DFT results

crystal & symmetry & theory & result & experiment \\
\hline
KYTe$_{2}$ & R$\bar{3}$m & hybrid DFT (HSE06) & computed band gap 2.02 eV & - \\
orthorhombic NaTaO$_{3}$ & Pnma & hybrid DFT (HSE06) & computed lowest direct bandgap 4.21 eV & band gap 4.0 eV (perovskite, approximate) \\
CsBaBi & P$\bar{6}$2m & DFT (r2SCAN) & magnetic moment 0.00 μ_B/atom & - \\
KMgSb & P4/nmm & DFT-PBE & atomic volume 32.5 Å^3/atom & volume 31.65 Å³/atom (diffraction) \\
Sc$_{3}$Co$_{2}$NiC$_{3}$ & Ama2 & DFT (r2SCAN) & theoretical density 4.93 g cm⁻³; E$_{hull}$ (compound itself excluded from the hull) 53 meV per atom; cohesive energy E$_{c}$ 5.86 eV atom⁻¹; DOS(E$_{F}$) 0.33 per eV per atom & - \\
9R-BaSiO$_{3}$ & - & hybrid DFT (HSE06) & computed band gap 5.32 eV & - \\
Cs$_{2}$HfBr$_{4}$F$_{2}$ & I4/mmm & hybrid DFT (HSE06) & computed band gap 4.53 eV & - \\
Hg3RuS2F6 & P-3m1 & r²SCAN+rVV10 & theoretical density 6.68 g cm⁻³; E$_{hull}$ (compound itself excluded from the hull) 59 meV per atom; cohesive energy E$_{c}$ 3.07 eV atom⁻¹ & - \\